Computed values

compound	space group	case	experimental value	theory	remark	result
MgTe	Cmc21	-	MgTe (P63mc): volume 33.00 Å³/atom (diffraction)	PBEsol	-	cell volume per atom 33.4 A^3/atom
MgAg₂AsS₄	I4̄	neutral V_As, supercell size: 32 atoms, reference: pure elements	-	HSE06	doubtful: it includes the strain energy of another functional's geometry	E_form 1.37 eV
Mo₂SnS₆	P3m1	neutral Sn_S (site 4 of 6), supercell of 36 atoms	-	HISS	-	calculated max. energy gap near EF 0.256 eV; calculated HOMO-LUMO gap 0.256 eV
MoIr₂Co	I4/mmm	-	-	r2SCAN	-	unit-cell parameter a 3.832 Å; cell length c 7.498 Å; D_calc 16.27 g/cc; ⟨dNN⟩ 2.680 Å; minimum distance between any two atoms 2.680 Å
Mg₈PdAu₂	Immm	In_Mg (next to 2 Au, 8 Mg and 2 Pd), 1 out of 32	-	r2SCAN	-	unit-cell parameter a 4.494 Å; unit-cell edge length b 7.493 Å; cell length c 12.48 Å; avg. dopant–NN distance (12 neighbors) 3.010 Å; atomic volume change ΔΩ/Ω0 0.256 %
InGa₃Al₄Sb₄As₄	P1	-	-	PET-OMAD-S (machine-learned potential)	-	cell volume per atom 26.4 A^3/atom
La₂Co₅IrRh₄	C2/m	-	-	MACE-MPA-0 (machine-learned potential)	-	bulk modulus K 143 GPa
SrPd2ZnAl	I-4m2	(100) surface, 8.3 Å film	-	LDA	doubtful: it includes the strain energy of another functional's geometry	E_surf 1.20 J/m2
LuAg2O4	I41/a	-	-	SevenNet-0 (machine-learned potential)	-	cell volume per atom 12.3 A^3/atom
Ca₃IrNi₆B₂	C2/m	-	-	r2SCAN+rVV10	-	mean density of states in a window of roughly ±0.4 eV centred on EF 0.512 states/eV per atom
kesterite CZGeS	-	Pt_Ge, 1 out of 4	-	r2SCAN+D3(BJ)	-	substitutional energy 1.82 eV
MnRuIrGa	R3m	neutral Ir_Ga, supercell size: 32 atoms, reference: pure elements	-	r2SCAN	-	E_form 2.76 eV
Ag₄Cu	-	slab model of the (001) surface, slab thickness ca. 9 Å, Miller indices {111} in the underlying cubic lattice, Au substitution at the outermost Ag positions	-	PBEsol	-	vacuum work function 5.10 eV
Cu₂HfSe₃(110)	C2/m	film thickness 11.2 Å	-	r2SCAN	-	calculated lowest direct bandgap 1.066 eV
neodymium oxide bromide (NdOBr)	P4/nmm	-	-	MVS	-	magnetization M 1.00 μB per atom
FePd5	Cmmm	(010) surface, 22.9 Å film	-	PBEsol	-	vacuum work function 5.03 eV